{"formula": "2H-SiC", "case": "+2.4% [11̄00] uniaxial strain, lateral dimensions fixed", "xc": "G0W0+BSE", "index of refraction at 589 nm (excitons included)": 2.737, "measured": "unstrained SiC (2H, P63mc): refractive index = 2.6686 (at 500 nm)"}
{"formula": "monoclinic TaIn₂F₈", "sg": "C2/m, monoclinic", "xc": "r2SCAN+rVV10", "formation energy [eV/atom]": -2.87}
{"formula": "trigonal Ti₅TaAl₂C₄", "sg": "P3̄m1, trigonal", "xc": "DFT (PBEsol)", "bulk modulus B [GPa]": 174}
{"formula": "trigonal CuGaSe₂", "sg": "P3m1, trigonal", "xc": "DFT (r2SCAN)", "average volume per atom [Å³/atom]": 22.1, "measured": "CuGaSe2 (I-42d): volume = 21.76 Å³/atom (293 K, diffraction)"}
{"formula": "trigonal BaSrAg₂P₂", "sg": "P3̄m1, trigonal", "case": "-3.6% biaxial strain parallel to (0001)", "xc": "DFT (r2SCAN)", "average volume per atom [Å³/atom]": 23.6}
{"formula": "Pd5In7", "sg": "I4mm", "xc": "vdW-DF", "mean density of states in a window of roughly ±0.4 eV centred on EF [states/eV per atom]": 0.367}
{"formula": "Zr2TiTe6", "sg": "R-3", "xc": "hybrid DFT (HSE06)", "calculated energy band gap [eV]": 0.00}
{"formula": "MoNi6Zn", "sg": "P4/mmm", "case": "on the lattice of MoPd6Zn", "xc": "DFT (r2SCAN)", "calculated energy band gap [eV]": 0.00}
{"formula": "cubic LaEu₃Po₄", "sg": "Pm3̄m, cubic", "xc": "DFT (r2SCAN)", "bulk modulus B [GPa]": 37}
{"formula": "monoclinic Ca₄P₂IBr", "sg": "P2/m, monoclinic", "xc": "DFT (r2SCAN)", "remark": "without LO-TO splitting", "highest phonon wavenumber at q = 0 (without LO–TO splitting) [cm^-1]": 295}
{"formula": "tetragonal HfTaGa", "sg": "P4/nmm, tetragonal", "xc": "DFT (r2SCAN)", "calculated energy band gap [eV]": 0.00}
{"formula": "rhombohedral GaAsO₃", "sg": "R3m, rhombohedral", "xc": "DD-PBE0", "calculated smallest valence-to-conduction band gap at the same k-point [eV]": 5.898}
{"formula": "2H-Ge", "case": "-1.2% biaxial strain parallel to (112̄0)", "xc": "SevenNet-l3i5 (machine-learned potential)", "average volume per atom [Å³/atom]": 23.6, "measured": "unstrained Ge (Fd-3m): volume = 22.64 Å³/atom (298 K, diffraction)"}
{"formula": "GaAl3N4", "sg": "P-43m", "xc": "hybrid DFT (HSE06)", "calculated smallest valence-to-conduction band gap at the same k-point [eV]": 4.657, "measured": "Al0.75Ga0.25N (alloy, wurtzite, P63mc): band gap = 5.25 eV (film, 300 K, deep-UV photoluminescence)"}
{"formula": "Rb2TaSBr5", "sg": "I4mm", "xc": "PET-OMat-S+D3(BJ) (machine-learned potential)", "bulk modulus B [GPa]": 15}
{"formula": "tetragonal PdGa₂", "sg": "I4/mcm, tetragonal", "xc": "DFT (PBEsol)", "remark": "without LO-TO splitting", "highest phonon wavenumber at q = 0 (without LO–TO splitting) [cm^-1]": 252}
{"formula": "trigonal ScAl₅N₆", "sg": "P3m1, trigonal", "case": "-1.5% biaxial strain parallel to (0001)", "xc": "PET-OMAD-S (machine-learned potential)", "average volume per atom [Å³/atom]": 10.8}
{"formula": "orthorhombic Na₂AgAs", "sg": "Cmcm, orthorhombic", "xc": "DFT (PBEsol)", "average volume per atom [Å³/atom]": 22.4, "measured": "Na2AgAs (C2221): volume = 22.60 Å³/atom (diffraction)"}
{"formula": "orthorhombic In₃SbP₃As", "sg": "Amm2, orthorhombic", "xc": "GAM", "remark": "doubtful: it relaxed to a cell whose proportions differ from the given one's by over 8%", "formation energy [eV/atom]": 0.10}
{"formula": "cubic AgIn₂AlF₆", "sg": "Fm3̄m, cubic", "xc": "DFT-LDA", "formation energy [eV/atom]": -2.50}
{"formula": "tetragonal SrCaF₄", "sg": "P4/mmm, tetragonal", "xc": "DFT (r2SCAN)", "density [g/cm3]": 3.813, "mean NN distance [Å]": 2.407, "Ca–neighbour distance averaged over the 8 closest atoms [Å]": 2.393, "Sr–neighbour distance averaged over the 8 closest atoms [Å]": 2.474}
{"formula": "tetragonal Cs₂GeCl₅I", "sg": "I4mm, tetragonal", "xc": "r2SCAN+D3(BJ)", "remark": "without LO-TO splitting", "highest phonon wavenumber at q = 0 (without LO–TO splitting) [cm^-1]": 299}
{"formula": "orthorhombic BaYZn₄", "sg": "Immm, orthorhombic", "xc": "hybrid DFT (HSE06)", "remark": "doubtful: it relaxed to a cell whose proportions differ from the given one's by over 8%", "lowest optical-branch frequency at the BZ center (negative for an imaginary mode) [cm^-1]": -55.03}
{"formula": "tetragonal CaPtN", "sg": "P4₂/mmc, tetragonal", "xc": "DFT (r2SCAN)", "lowest optical-branch frequency at the BZ center (negative for an imaginary mode) [cm^-1]": 61.05}
{"formula": "tetragonal MgCdZn₂Se₄", "sg": "I4̄2m, tetragonal", "xc": "MGGAC", "harmonic average of the effective mass of holes over crystal directions [m_e]": 0.439}
{"formula": "tetragonal TaPt₂Ni", "sg": "I4̄m2, tetragonal", "xc": "EAM (force field)", "Hill shear modulus [GPa]": 44.43, "E_Hill [GPa]": 125.1, "second-order elastic constant C11 [GPa]": 236.7, "second-order elastic constant C12 [GPa]": 220.5, "second-order elastic constant C13 [GPa]": 214.4, "second-order elastic constant C33 [GPa]": 274.4}
{"formula": "HfSn4Se9Te", "sg": "P3m1", "xc": "DFT-LDA", "average volume per atom [Å³/atom]": 24.9}
{"formula": "VRuPtPd", "sg": "Pmmm", "xc": "DFT (r2SCAN)", "remark": "without LO-TO splitting", "highest phonon wavenumber at q = 0 (without LO–TO splitting) [cm^-1]": 227}
{"formula": "Na2LiGaF6", "sg": "Fm-3m", "xc": "DFT (r2SCAN)", "density [g/cm3]": 3.510, "mean NN distance [Å]": 2.049, "lattice parameter a [Å]": 7.650, "⟨dNN⟩ (Na site, 12-fold coordination) [Å]": 2.705}
{"formula": "cubic MnNi₃S₄", "sg": "P4̄3m, cubic", "xc": "DFT (PBEsol)", "mean density of states in a window of roughly ±0.2 eV centred on EF [states/eV per atom]": 0.520}
{"formula": "GaMoO4F", "sg": "P4/nmm", "case": "at 4 GPa", "xc": "DFT (PBEsol)", "average volume per atom [Å³/atom]": 12.6}
{"formula": "tetragonal B₂NP", "sg": "P4̄m2, tetragonal", "case": "pressure: 4 GPa", "xc": "hybrid DFT (HSE06)", "calculated energy band gap [eV]": 1.40}